Calculated properties

r2SCAN run on Al1 Mg1 Sr1 (Pnma) finished: volume = 28.9 Å^3/atom
r²SCAN+rVV10 run on K2AgSb (Cmcm) finished: volume = 33.3 Å^3/atom; vs experimental value: K2AgSb (C2221): volume = 33.97 Å³/atom (diffraction)
r²SCAN+rVV10 run on LuSiH4Cl3 (R-3) finished: volume = 21.0 Å^3/atom
r²SCAN+U run on Ba3 Fe2 O6 (Imm2) finished: volume = 15.7 Å^3/atom
r2SCAN run on Cs2LiP (Cmcm) finished: volume = 35.4 Å^3/atom
r2SCAN run on Al1 Hf1 Pt1 (P6_3mc) finished: volume = 17.6 Å^3/atom
r2SCAN run on CsNaFe2S4 (P21) finished: volume = 25.4 Å^3/atom
r²SCAN+rVV10 run on BaNiC2 (P-6m2) finished: volume = 25.2 Å^3/atom